Computed values

[PET-OMat-S (machine-learned potential)] AlB2-type ZrB2: c44 = 250.6 GPa, polycrystalline Poisson's ratio ν (Hill average) = 0.129, longitudinal wave velocity of the polycrystalline aggregate = 9.297 km s⁻¹, polycrystalline shear wave velocity = 6.069 km s⁻¹, Debye temperature ΘD from the average sound velocity = 910.2 K; vs experimental value: C44 = 247.5 GPa (single crystal, 300 K), Poisson's ratio = 0.11 (polycrystal), Debye temperature = 910 K
[PBEsol] AsTeS2 (P1): cell volume per atom = 27.9 Å³/atom
[r2SCAN] trigonal MgYCuAs2 (P3m1): E_f = -1.00 eV atom⁻¹
[r2SCAN] rhombohedral CoPdMnNi (R3m), 1/1 superlattice (remark: doubtful): cell volume per atom = 12.9 Å³/atom
[PET-OMat-S (machine-learned potential)] tetragonal Mg2Cd2CoCu3 (P4mm), 1/1 superlattice: incompressibility = 81 GPa
[r2SCAN] rhombohedral Ca2Ag3Ga (R-3m): unit-cell parameter a = 5.712 Å, unit-cell edge length c = 13.64 Å, mass per unit volume = 6.121 g/cm3, avg. NN distance rNN = 2.961 Å, Ag–neighbour distance averaged over the 6 closest atoms = 2.840 Å
[vdW-DF-cx] tetragonal CaLaTeSe (P4/mmm), 1/1 superlattice: density of states within about 0.4 eV of the Fermi energy = 0.375 states/eV per atom
[HSE06] wurtzite MgSe (P63mc): direction-averaged hole mass mh (harmonic mean) = 0.585 m_0